HfZrO₄ [Pmmn] was studied in PET-MAD-S 1.6 (machine-learned potential), where its volume per atom equals 11.2 A^3/atom.
Within DFT (LDA), MgBi₂TiO₆ [R3̄] is found to have a volume per atom of 11.9 A^3/atom.
As measured, ZnS (P63mc) has a volume of 19.81 Å³/atom (diffraction). wurtzite ZnS was studied in DFT (LDA), where its volume per atom equals 18.7 A^3/atom.
Experiment gives Au (Fm-3m) at ambient pressure a volume of 16.88 Å³/atom (293 K, diffraction). Au (pressurized to 8 GPa) was studied in DFT-PBEsol, where its volume per atom equals 16.3 A^3/atom.
Ti₂N₂O [Cmc2₁] (-2% equibiaxial strain in (100)) was studied in DFT-r2SCAN, where its volume per atom equals 16.0 A^3/atom.
Experiment gives CuSe (P63/mmc) at ambient pressure a volume of 19.31 Å³/atom (diffraction). hexagonal CuSe (pressurized to 5 GPa) was studied in DFT-PBE, where its volume per atom equals 19.5 A^3/atom.
SnS₂ [Fd3̄m] (under uniaxial strain of +0.8% in the [111] direction) was studied in PET-OMat-S+D3(BJ) (machine-learned potential), where its volume per atom equals 23.1 A^3/atom.
Cs₂BrI [P4/mmm] was studied in RPBE, where its volume per atom equals 52.9 A^3/atom.
CuGe₂N₃ [Cmc2₁] was studied in DFT-PBE, where its volume per atom equals 11.7 A^3/atom.
When unstrained TaNO (C2/m) is measured, the volume is 13.51 Å³/atom (diffraction). Within DFT-PBEsol, gamma-TaNO (under uniaxial strain of +0.75% in the [010] direction) is found to have a volume per atom of 13.5 A^3/atom.
NbWS₂Se₂ [P6̄m2] (+2% equibiaxial strain in (0001)) was studied in GFN1-xTB (tight binding), where its volume per atom equals 17.9 A^3/atom.
Experimentally, NbRu (P4/mmm) has a volume of 15.88 Å³/atom (diffraction). NbRu [R-3m] was studied in DFT-PBEsol, where its volume per atom equals 15.4 A^3/atom.
In the lab, NaI (Fm-3m) shows a volume of 33.90 Å³/atom (diffraction). NaI [Fm-3m] was studied in DFT-PBE, where its volume per atom equals 34.7 A^3/atom.
TlScS₂ [P6₃/mmc] was studied in SevenNet-0 (machine-learned potential), where its volume per atom equals 23.4 A^3/atom.
LiCaHSnO₄ [P2₁] was studied in DFT-PBEsol, where its volume per atom equals 12.3 A^3/atom.
YInB₂N₄ [Cm] (pressurized to 10 GPa) was studied in MACE-MPA-0 (machine-learned potential), where its volume per atom equals 10.3 A^3/atom.
Within DFT-PBE, YbCrMnBi2 [P3m1] (+1% biaxial strain in the (0001) plane) is found to have a volume per atom of 27.0 A^3/atom.
Zr₂PtNi [Amm2] (+0.75% equibiaxial strain in (001)) was studied in DFT-PBEsol, where its volume per atom equals 17.7 A^3/atom.
InAl₃O₆ [Cm] (-1.6% equibiaxial strain in (001)) was studied in SevenNet-l3i5 (machine-learned potential), where its volume per atom equals 10.2 A^3/atom.
Within DFT-PBEsol, ZrTiH₄ [C2/m] (-1% equibiaxial strain in (001)) is found to have a volume per atom of 7.9 A^3/atom.
Measurements on MnTiO3 (R-3) find a volume of 10.89 Å³/atom (diffraction). ilmenite-type MnTiO₃ was studied in rigid-ion Morse (force field) (remark: not the ground state), where its volume per atom equals 11.2 A^3/atom.
SiWO₅ [I4mm] (pressurized to 8 GPa) was studied in DFT-PBE, where its volume per atom equals 14.3 A^3/atom.
Within PET-OMAD-S (machine-learned potential), Al₂AsSb [R3m] (+1% equibiaxial strain in (112̄0)) is found to have a volume per atom of 26.3 A^3/atom.
Experiment gives BAs (F-43m) a volume of 13.63 Å³/atom (diffraction). wurtzite BAs [P6₃mc] was studied in GFN1-xTB (tight binding), where its volume per atom equals 13.1 A^3/atom.
Experimentally, HgTe (F-43m) has a volume of 33.85 Å³/atom (diffraction). Within PET-OMAD-S (machine-learned potential), cinnabar HgTe is found to have a volume per atom of 29.9 A^3/atom.
As measured, HgF (I4/mmm) has a volume of 18.25 Å³/atom (diffraction). HgF [I4/mmm] was studied in r2SCAN+D3(BJ), where its volume per atom equals 18.0 A^3/atom.
YLuSi₂O₇ [C2] was studied in DFT-r2SCAN, where its volume per atom equals 12.8 A^3/atom.
Within PBE+D3(BJ), In3GaSe3S [P3m1] (-4.5% biaxial strain in the (0001) plane) is found to have a volume per atom of 25.5 A^3/atom.
As measured, GaN (P63mc) has a volume of 11.52 Å³/atom (diffraction). Within DFT-r2SCAN, zinc-blende GaN [F4̄3m] is found to have a volume per atom of 11.4 A^3/atom.
Within PBE+U, Ba₅CoCr₄O₁₄ [P3̄m1] is found to have a volume per atom of 14.6 A^3/atom.
SiSn [I4̄m2] was studied in DFT-PBEsol, where its volume per atom equals 21.0 A^3/atom.
Within MACE-MPA-0 (machine-learned potential), NiAuSn₈ [C222] (under uniaxial strain of -1.5% in the [010] direction) is found to have a volume per atom of 24.6 A^3/atom.